Calculated properties

DFT (r2SCAN) run on Nb2RuAg3 (P63/mmc) finished: elastic modulus C33 = 224.0 GPa, elastic modulus C44 = 39.18 GPa, Voigt-Reuss-Hill Poisson ratio ν_VRH = 0.382, polycrystalline P-wave velocity = 4.711 km s⁻¹, vt (polycrystal) = 2.056 km s⁻¹, Debye temperature derived from elastic moduli = 267.9 K
r2SCAN+rVV10 run on AgNi3SbSn2 (Cm), under biaxial strain of -3% in the (100) plane finished: density of states within about 0.2 eV of the Fermi energy = 0.440 states/eV per atom, strain energy per atom = 15.94 meV atom⁻¹, mean in-plane normal stress in the tension-positive convention = -4.816 GPa
DFT (r2SCAN) run on CdHg4STe6Zn2 (Cm) finished: lattice constant a = 14.90 angstrom, b-axis lattice constant = 4.472 angstrom, unit cell dimension c = 13.41 angstrom, theoretical density = 6.883 g/cm^3, mean distance to the closest neighbouring atom = 2.666 angstrom, angle between the a and c axes of the conventional cell = 95.60 °
DFT (r2SCAN) run on Al2B2Fe2Pd (Cmmm) finished: density of states within about 0.2 eV of the Fermi energy = 0.283 states/eV per atom, near-EF spin polarization = 9.19 %, maximum local spin moment = 1.520 μB
DFT (PBEsol) run on BaSrZr2O6 (Pmm2) finished: theoretical density = 5.806 g/cm^3, mean distance to the closest neighbouring atom = 2.212 angstrom, lattice constant a = 4.156 angstrom, b-axis lattice constant = 8.305 angstrom, unit cell dimension c = 4.172 angstrom, mean Zr-site bond distance (CN = 6) = 2.082 angstrom
r2SCAN+D3(BJ) run on Sb3Se4 (R-3m), -1.2% uniaxial strain along [11-20] finished: unit cell dimension c = 37.17 angstrom, theoretical density = 5.956 g/cm^3, mean distance to the closest neighbouring atom = 2.801 angstrom, shortest Sb–X distance (X in the first shell) = 2.737 angstrom, maximum distance from Sb to its first-shell neighbors = 3.104 angstrom, average lateral strain = 0.939 %
DFT (r2SCAN) run on PtNi7Si8 (Cm) finished: V/N = 12.3 Å^3/atom
hybrid DFT (HSE06) run on orthorhombic inverse perovskite OSiSr3, under biaxial strain of -2.4% in the (001) plane finished: theoretical minimum vertical band gap = 0.738 eV; vs lab value: unstrained OSiSr3 (Pnma): band gap = 0.84 eV (powder, diffuse reflectance)
AM05 run on Ba4O12Ru3Ti (R-3m), under an applied pressure of 5 GPa finished: density of states within about 0.4 eV of the Fermi energy = 0.477 states/eV per atom, near-EF spin polarization = -10.41 %, maximum local spin moment = 0.643 μB
rSCAN run on Fe4Co3MnB4 (Amm2) finished: magnetic moment per atom = 1.36 μB per atom
DFT (r2SCAN) run on InRuScTa (P4mm) finished: V/N = 18.7 Å^3/atom
rVV10 run on krypton (Kr) (P6_3/mmc) finished: V/N = 42.0 Å^3/atom